Simulation summary

Q: What does MACE-MPA-0 (machine-learned potential) give for a neutral O vacancy in rhombohedral BiAlO3 (R3c) (40-atom cell, from the pure elements)?
A: The formation energy is 5.1 eV.

Q: What does DFT-LDA give for an atomically thin sheet of BiSb₅Se₂Te₇ (Cm) (2-layer slab) (remark: doubtful)?
A: The electron affinity is 4.7 eV.

Q: What does GGA-PBE give for a substitutional sulfur impurity at the nitrogen site (next to 3 Ge and 1 Si) in ordered Ge₁.₅Si₁.₅N₄ (R-3m) (site fraction 1/16)?
A: The substitution energy E_sub is 3.7 eV.

Q: What does rVV10 give for the L10 PtCo(1 1 0) surface (7.6 Å thick)?
A: The net magnetization is 1.2 μB/atom.

Q: What does GGA-PBE give for the (001) surface of karrooite (MgTi2O5) (Cmcm) (10.1 Å film)?
A: The avg. NN distance rNN is 1.852 Å, the film thickness t from the outermost nuclear positions is 9.076 Å and the closest atom–atom distance is 1.685 Å.

Q: What does PET-OMat-S+D3(BJ) (machine-learned potential) give for Ga₂InAl₃Se₄S₂ (Cm)?
A: The bulk modulus K is 30 GPa.

Task: estimate the GGA-PBEsol result for the neutral zirconium vacancy in Zr₂CO (R-3m) (supercell size: 28 atoms, reference: pure elements).
Answer: formation energy 3.4 eV

Q: What does PBE+D3(BJ) give for a sheet of 6R-TaS2 (R3m) (1 layer)?
A: The WF is 5.9 eV.
Experiment gives TaS2 (P63/mmc) a work function of 5.6 eV.

Q: What does GGA-PBE give for a (001) film of SiO2 (about 9 Å thick, with S for the outermost O)?
A: The electron affinity is 4.2 eV.

Q: What does DFT-LDA give for the MnP-type PtSi(0 1 0) surface (7.2 Å thick)?
A: The avg. NN distance rNN is 2.364 Å, the film thickness t from the outermost nuclear positions is 5.374 Å and the closest atom–atom distance is 2.337 Å.

Task: estimate the GGA-PBEsol result for the L12 Zn₃Mn(1 1 1) surface (4.4 Å thick) (remark: not the ground state).
Answer: electronic DOS in a window of about ±0.2 eV centered on the Fermi energy 0.557 states/eV per atom and maximum local spin moment 3.400 μ_B

Task: estimate the PET-OMAD-S (machine-learned potential) result for ordered ScAl₀.₅Ga₁.₅ (R-3m).
Answer: transverse sound velocity vt of the polycrystalline aggregate 3.295 km s⁻¹ and elastic-constant Debye temperature TD 421.7 K

Q: What does GGA-PBEsol give for Ga substituting for Ge in PtGe2 (Pnnm) (under +1% of biaxial strain in the (100) plane, 25% Ga)?
A: The electronic DOS in a window of about ±0.4 eV centered on the Fermi energy is 0.452 states/eV per atom.

Q: What does DFT-LDA give for In substituting for Sc (site 1 of 3) in YSc5N6 (P2/m) (1 in 10) (remark: doubtful: it includes the strain energy of another functional's geometry)?
A: The substitution energy E_sub is 5.1 eV.

Task: estimate the GGA-PBEsol result for a substitutional iron impurity at the nickel site in AlNi (R-3m) (+1.6% equibiaxial strain in (0001) ∥ cubic {111}, replacing 1 in every 16) (remark: doubtful: it includes the strain energy of another functional's geometry).
Answer: substitution energy E_sub 0.7 eV

Q: What does PET-MAD-S 1.6+D3(BJ) (machine-learned potential) give for an atomically thin sheet of BiSb₃Se₂Te₄ (Cm) (1 ML)?
A: The formation enthalpy is -0.2 eV/atom.

Task: estimate the PET-OMat-S (machine-learned potential) result for nadorite (PbSbO₂Cl).
Answer: mean atomic volume 20 Å3/atom
Experimentally, PbSbO2Cl (Cmcm) has a volume of 18.69 Å³/atom (diffraction).

Task: estimate the GGA-PBE result for Zn substituting for Ni (10-fold site) in PtNi3Ge2Si2 (Amm2) (1 in 12).
Answer: electronic DOS in a window of about ±0.4 eV centered on the Fermi energy 0.370 states/eV per atom

Q: What does PBE+D3 give for ordered Ga₀.₄Al₀.₆P₀.₄As₀.₆ (Cm)?
A: The hole eff. mass (directional harmonic avg.) is 0.232 mₑ.

Task: estimate the HSE06@PBE result for neutral antisite phosphorus on the indium sublattice in ordered Al₀.₂₅In₀.₇₅P (P-43m) (calculated in a cell of 32 atoms).
Answer: calculated largest energy gap near the Fermi level 0.806 eV and calculated energy gap between occupied and unoccupied states 0.806 eV
Experiment gives Al0.25In0.75P (alloy, P63mc) a band gap of 2.05 eV (nanostructure, 300 K, cathodoluminescence).

Task: estimate the r2SCAN+D3(BJ)-ATM result for alpha-Sn (Fd-3m).
Answer: electronic DOS in a window of about ±0.4 eV centered on the Fermi energy 0.056 states/eV per atom

Q: What does rev-vdW-DF2 give for the (010) surface of LiInSe2 (Pna21) (8.4 Å film)?
A: The electron affinity is 4.3 eV.

Task: estimate the GGA-PBEsol result for CoCuTe4 (P21/c).
Answer: formation enthalpy -0.2 eV/atom

Q: What does PET-OMat-S (machine-learned potential) give for the neutral tin vacancy (site 1 of 2) in ordered Sn₀.₂₅Si₀.₂₅Ge₀.₅ (R3m) (supercell size: 32 atoms, reference: pure elements)?
A: The formation energy is 1.7 eV.